Simulation summary

- C12H14Br2I4N2Pb (space group P2_1/c, No. 14): r2SCAN+rVV10 shear modulus μ 4.8 GPa, modulus of elasticity 12.8 GPa, Poisson's coefficient ν 0.33, mass density 3.17 g cm⁻³, bulk modulus B 11.6 GPa, Ranganathan–Ostoja-Starzewski anisotropy index 2.4
- Mg5Pd4Al (space group P4/mmm): DFT-r2SCAN shear modulus μ 31.9 GPa, modulus of elasticity 85.5 GPa, Poisson's coefficient ν 0.34, mass density 5.86 g cm⁻³, bulk modulus B 89.8 GPa, Ranganathan–Ostoja-Starzewski anisotropy index 5.4
- (C12H10O4N2)Cl2 (space group C2): r2SCAN+rVV10 shear modulus μ 6.9 GPa, modulus of elasticity 18.5 GPa, Poisson's coefficient ν 0.34, mass density 1.66 g cm⁻³, bulk modulus B 15.3 GPa, Ranganathan–Ostoja-Starzewski anisotropy index 3.5
- HfTi2Mo (space group Immm, No. 71): DFT-r2SCAN shear modulus μ 59.2 GPa, modulus of elasticity 154 GPa, Poisson's coefficient ν 0.30, mass density 8.57 g cm⁻³, bulk modulus B 131 GPa, Ranganathan–Ostoja-Starzewski anisotropy index 0.05
- C7H14O2Cl2 (space group P1, No. 1): r2SCAN+rVV10 shear modulus μ 6.2 GPa, modulus of elasticity 16.4 GPa, Poisson's coefficient ν 0.31, mass density 1.43 g cm⁻³, bulk modulus B 11.5 GPa, Ranganathan–Ostoja-Starzewski anisotropy index 6.4
- C13H13CuKN2O3S (space group P-1): r2SCAN+rVV10 shear modulus μ 6.3 GPa, modulus of elasticity 16.6 GPa, Poisson's coefficient ν 0.32, mass density 1.81 g cm⁻³, bulk modulus B 14.2 GPa, Ranganathan–Ostoja-Starzewski anisotropy index 3.3
- LaNbPO (space group P4/nmm, No. 129): DFT-r2SCAN shear modulus μ 41.4 GPa, modulus of elasticity 109 GPa, Poisson's coefficient ν 0.32, mass density 6.11 g cm⁻³, bulk modulus B 98.9 GPa, Ranganathan–Ostoja-Starzewski anisotropy index 1.2
- BaIn2As2 (space group P2_1/m, No. 11): r2SCAN+rVV10 shear modulus μ 25.6 GPa, modulus of elasticity 63.9 GPa, Poisson's coefficient ν 0.25, mass density 5.88 g cm⁻³, bulk modulus B 40.7 GPa, Ranganathan–Ostoja-Starzewski anisotropy index 1.1
- TbNiSi2 (space group Cmcm, No. 63): DFT-r2SCAN shear modulus μ 73.9 GPa, modulus of elasticity 187 GPa, Poisson's coefficient ν 0.26, mass density 7.03 g cm⁻³, bulk modulus B 132 GPa, Ranganathan–Ostoja-Starzewski anisotropy index 0.26
- AlTaO4 (space group I4_1md, No. 109): DFT-r2SCAN shear modulus μ 129 GPa, modulus of elasticity 328 GPa, Poisson's coefficient ν 0.27, mass density 7.30 g cm⁻³, bulk modulus B 236 GPa, Ranganathan–Ostoja-Starzewski anisotropy index 0.84; vs measured: AlTaO4 (alumotantite, Pbcn): density = 7.47 g/cm³
- A15 Nb3Ga: DFT-r2SCAN shear modulus μ 38.9 GPa, modulus of elasticity 109 GPa, Poisson's coefficient ν 0.39, mass density 8.40 g cm⁻³, bulk modulus B 171 GPa, Ranganathan–Ostoja-Starzewski anisotropy index 1.7; vs measured: bulk modulus = 198 GPa (powder)
- Zr4NiBi2 (space group I4/mcm, No. 140): DFT-r2SCAN shear modulus μ 41.8 GPa, modulus of elasticity 108 GPa, Poisson's coefficient ν 0.29, mass density 8.64 g cm⁻³, bulk modulus B 84.9 GPa, Ranganathan–Ostoja-Starzewski anisotropy index 0.13
- Ti4AlGeN2 (space group P-6m2, No. 187): DFT-r2SCAN shear modulus μ 119 GPa, modulus of elasticity 290 GPa, Poisson's coefficient ν 0.22, mass density 5.14 g cm⁻³, bulk modulus B 174 GPa, Ranganathan–Ostoja-Starzewski anisotropy index 0.08
- C12H20Cl8N2Ni3O2 (space group P-1, No. 2): r2SCAN+rVV10 shear modulus μ 9.1 GPa, modulus of elasticity 23.6 GPa, Poisson's coefficient ν 0.30, mass density 2.08 g cm⁻³, bulk modulus B 18.8 GPa, Ranganathan–Ostoja-Starzewski anisotropy index 0.74
- SrRhGe3 (space group I4mm, No. 107): DFT-r2SCAN shear modulus μ 41.0 GPa, modulus of elasticity 107 GPa, Poisson's coefficient ν 0.30, mass density 6.75 g cm⁻³, bulk modulus B 89.6 GPa, Ranganathan–Ostoja-Starzewski anisotropy index 0.01
- Ca2Pd4InSn (space group P-3m1, No. 164): DFT-r2SCAN shear modulus μ 32.4 GPa, modulus of elasticity 84.1 GPa, Poisson's coefficient ν 0.30, mass density 7.42 g cm⁻³, bulk modulus B 63.9 GPa, Ranganathan–Ostoja-Starzewski anisotropy index 0.38